Calculated properties

Crystal  Space group  System  Method  Remark  Result  experiment
D022 NbPd₃  -  -  PBEsol  -  cell length a 3.879 Å; c-axis length 7.973 Å; density ρ 11.41 g/cm^3; mean nearest-neighbor separation 2.743 Å; shortest interatomic distance 2.743 Å  a = 3.895, c = 7.913 Å (D022)
Bi₃SbTe₆  Cm, #8  2D sheet, 2 layers  PBE0@PBE  -  calculated direct band gap 1.300 eV  -
NaAg₂  Fd3̄m, #227  neutral point defect V(Na), 24-atom cell  PBE  -  average outward breathing displacement of the defect's nearest neighbours -0.022 Å; largest atomic shift in the host crystal 0.171 Å  -
C  R3̄m, #166  2D sheet, 3 layers  LDA  doubtful  work function Φ 4.6 eV  C (graphene monolayer, P63/mmc): work function 4.65 eV (monolayer, ultraviolet photoemission spectroscopy)
SbNbS₄  P6̄m2, #187  point defect Hf(Nb), 1 in 4  vdW-DF-cx  -  DOS within ~0.4 eV of E_F 0.583 states/eV per atom  -
PbCdTeSO₆  Pm, #6  -  PBEsol  -  formation enthalpy -1.2 eV per atom  -
AuSn₂Sb₂(001)  C2/c, #15  13.0 Å film  PBEsol  -  mean nearest-neighbor separation 2.770 Å; geometric slab thickness excluding atomic radii 12.13 Å; shortest interatomic distance 2.733 Å  -
RuSeTe  Pmn2₁, #31  -  HSE06  -  calculated direct band gap 1.599 eV  -
WMoTe₄  Pmn2₁, #31  -  r2SCAN+rVV10  -  mean atomic volume 26 Å³/atom  -
Ni₂Cu₃Al₅  P4/mmm, #123  -  PBE  -  C33 160.7 GPa; C44 102.8 GPa  -
SnPbSi₄Ge₆  Pm, #6  neutral point defect Pbᵢ, 24-atom cell  PBE  -  largest atomic shift in the host crystal 2.258 Å  -
LiSbSn₂O₆  R3, #146  neutral point defect V(Sn) (site 2 of 2), 30-atom cell  PBE  -  calculated largest eigenvalue gap in the neighborhood of the Fermi level 0.590 eV; calculated occupied-unoccupied gap 0.590 eV  -
YAg₂Au₂In  Imm2, #44  -  PET-OMat-S (machine-learned potential)  -  formation enthalpy -0.4 eV per atom  -
Cs₂SnGeBr₃Cl₃  Pmmm, #47  -  PBE+D3  -  hole effective mass (harmonic mean over directions) 0.073 m₀  -
MnFe3  P4/mmm  neutral Fe vacancy (next to 8 Fe), 32-atom cell, Mn-rich  PET-OMat-S (machine-learned potential)  -  formation energy E_f 2.3 eV  -
InGaZnO₄  R3m, #160  -  vdW-DF-cx  -  mean atomic volume 12 Å³/atom  -
Cd₂PCl(112̄0)  P3m1, #156  4.3 Å film  SCAN  -  VBM depth below vacuum 5.9 eV  -
Ba₂MgInGe₂  Pmm2, #25  point defect Mn(Mg), 1 in 4  PBEsol  -  cell length a 4.562 Å; b 4.950 Å; c-axis length 7.922 Å; mean distance between the dopant and its 3 nearest neighbours 2.491 Å; ΔV_atom/V_atom -1.567 %  -
BeSnP₂(110)  I4̄2d, #122  9.5 Å film  PBE  -  E_vac − E_CBM 4.7 eV  -
Nb(111)  Im3̄m, #229  17.9 Å film  PBEsol  doubtful  DOS within ~0.2 eV of E_F 1.360 states/eV per atom  -
rutile TiO₂(001)  P4₂/mnm, #136  5.9 Å film  WC  doubtful: it includes the strain energy of another functional's geometry  surface formation energy 1.1 J m-2  TiO2 (rutile, P42/mnm): mean surface energy 2.2 J/m² (surface enthalpy)
Sc₂Nb₂Al₃GaSb₄  Cm, #8  -  PBE  doubtful: it includes the strain energy of another functional's geometry  energy relative to the composition-weighted average of ScNbGa₂Sb₂ and ScNbAl₂Sb₂ in their Amm2 forms 16.73 meV atom⁻¹  -
RuCoAl2  P4/mmm  (110) surface, 10.3 Å film  PBE  -  work function Φ 4.8 eV  -
Pb₅SeTe₄(100)  C2/m, #12  6.6 Å film  PBE  -  VBM depth below vacuum 4.6 eV  -
ZrTiSi₄(010)  Amm2, #38  9.0 Å film  RPBE  -  work function Φ 4.2 eV  -
Cu2TlTe2  I4/mmm  neutral Cu-on-Tl antisite, 25-atom cell  rSCAN  -  DOS within ~0.4 eV of E_F 0.354 states/eV per atom  -
Ga6P3SbAs2  Pm  -  SCAN  doubtful: it includes the strain energy of another functional's geometry  energy relative to the composition-weighted average of Ga₂PAs and Ga₂PSb in their Pm forms 13.51 meV atom⁻¹  -
MgZnBr₃Cl  P1̄, #2  -  PBE+D3(BJ)  -  mean atomic volume 25 Å³/atom  -
LaIrGe₃  I4mm, #107  -  optB88-vdW  -  calculated band-gap energy 0.0 eV  band gap 0 eV (a metal, no gap)
Ba₄In₂S₅Te₂(100)  P4/mbm, #127  8.5 Å film  PBE0@PBE  -  E_vac − E_CBM 2.2 eV  -
Na₂BrCl(110)  P4/mmm, #123  5.8 Å film  PBEsol  -  VBM depth below vacuum 6.7 eV  -
orthorhombic PdS2  Pbca  -  rVV10  -  DOS within ~0.4 eV of E_F 0.196 states/eV per atom  -